Calculated properties

Rh$_2$SrBaO$_6$ (P3m1), biaxial ε$_∥$ = +1.2%, (0001) plane; r2SCAN-L; V/N: 14.4 A^3/atom
Sn$_3$HfBa$_6$O$_{14}$ (Amm2); r2SCAN-L; computed VBM–CBM gap: 3.03 eV
Ga$_3$Rh$_2$RuSc$_3$ (P$\bar{6}$2m); SevenNet-l3i5 (machine-learned potential); lowest zone-centre optic mode frequency (negative when imaginary): 67.71 1/cm
CoRu$_3$Mo$_4$ (I4/mmm); SevenNet-0 (machine-learned potential) (remark: without LO-TO splitting); maximum zone-center phonon frequency (no LO-TO splitting): 202 1/cm
Ni$_7$V (Fm$\bar{3}$m), +3% biaxial strain in (001), no Poisson relaxation; r²SCAN (remark: doubtful); net spin moment: 0.30 μ_B/atom
PtPdNi5 (Imm2), on the lattice of CoPdNi5; PBEsol; net spin moment: 0.54 μ_B/atom
Al$_4$AsSb$_3$ (Amm2); r²SCAN; relative energy E$_{rel}$ (reference: I$\bar{4}$2m ordering): 13.98 meV atom⁻¹
PdMnFe$_2$ (Fm$\bar{3}$m), external pressure of 5 GPa; MS-PBEl; net spin moment: 2.39 μ_B/atom
AlCu$_3$Ti (Cmcm); r²SCAN; electronic DOS in a window of about ±0.2 eV centered on the Fermi energy: 0.411 states/eV per atom; G$_{Hill}$: 63.19 GPa; modulus of elasticity (Hill average): 166.4 GPa; Poisson's ratio ν$_H$ in the Hill approximation: 0.317; longitudinal wave velocity of the polycrystalline aggregate: 5.886 km s⁻¹; transverse sound velocity v$_t$ of the polycrystalline aggregate: 3.050 km s⁻¹
Al$_4$Co$_5$Ti (P4/mmm); SevenNet-l3i5 (machine-learned potential); V/N: 11.9 A^3/atom
delafossite copper gallium oxide, applied [1$\bar{1}$00]–[0001] shear of +2.25%; B3LYP; computed minimum direct energy gap: 4.096 eV; vs experiment: CuGaO2 (Pna21): optical gap 1.47 eV (at an unstated temperature, by diffuse reflectance, on a powder)
HfZr3O8 (C222); PBEsol; computed minimum direct energy gap: 4.017 eV